- anti-Ruddlesden–Popper Ca4As2O: HSE06 cell volume per atom 22.7 Å3/atom
- La2O3 (R-3c): AM05 cell volume per atom 17.4 Å3/atom; vs expt.: La2O3 (Ia-3): volume = 18.62 Å³/atom (diffraction)
- Ca2Zn3Se4Te (R3m): r²SCAN cell volume per atom 28.3 Å3/atom
- InZnRh2 (P4/mmm): optB88-vdW cell volume per atom 15.3 Å3/atom
- In2Cu2MgS5 (Cm), +1.5% (010) biaxial strain: PBEsol cell volume per atom 21.5 Å3/atom
- SrBaN2Cl (P-1): PBEsol cell volume per atom 20.9 Å3/atom
- InB2As2Sb (Imm2): PBEsol cell volume per atom 18.5 Å3/atom
- Al2Ga3N2P3 (R3m): HSE06 cell volume per atom 16.6 Å3/atom
- Hf3Sr2O8 (C2/m), under 4.5 GPa: r²SCAN cell volume per atom 14.6 Å3/atom
- AuZr2Hf (P4/mmm): BEEF-vdW cell volume per atom 21.6 Å3/atom
- CdCu2GeSe3Te (Cm), uniaxial strain ε = -1% along [010]: PBEsol cell volume per atom 23.8 Å3/atom
- Ga3AsSb2 (I-4m2): r²SCAN cell volume per atom 26.7 Å3/atom
- Cd3Pt2Au (P4/mmm): MS0 cell volume per atom 17.2 Å3/atom
- B11 TiAg (P4/nmm): SCAN cell volume per atom 17.0 Å3/atom; vs expt.: TiAg (P4/mmm): volume = 17.17 Å³/atom (diffraction)
- GaAsO4 (F-43m): r²SCAN+D3(BJ) cell volume per atom 21.1 Å3/atom; vs expt.: GaAsO4 (P3121): volume = 13.61 Å³/atom (173 K, diffraction)
- Ni3Sn4 (C2/m): HSE06 cell volume per atom 17.6 Å3/atom; vs expt.: volume = 17.86 Å³/atom (diffraction)
- Sn3As2SeS5 (P1): PBEsol cell volume per atom 24.9 Å3/atom
- Cu2BaSiTe3Se (Cm): rev-vdW-DF2 cell volume per atom 28.5 Å3/atom
- ZnAuCsTe2 (Cmme): rev-vdW-DF2 cell volume per atom 34.9 Å3/atom
- NiFe2Mn (I4/mmm), +2% (001) biaxial strain: PET-OMat-S (machine-learned potential) cell volume per atom 11.5 Å3/atom
- Al2Pt2AgLa (Cccm): mBEEF cell volume per atom 18.4 Å3/atom
- W2Nb (Fd-3m): LDA cell volume per atom 16.8 Å3/atom
- white tin (Sn), -0.8% (100) biaxial strain: PBEsol cell volume per atom 26.7 Å3/atom; vs expt.: unstrained Sn (I41/amd): volume = 27.06 Å³/atom (298 K, diffraction)
- ZnNiNa2O4 (P2/m), uniaxial strain ε = +2.4% along [100]: SOGGA cell volume per atom 10.2 Å3/atom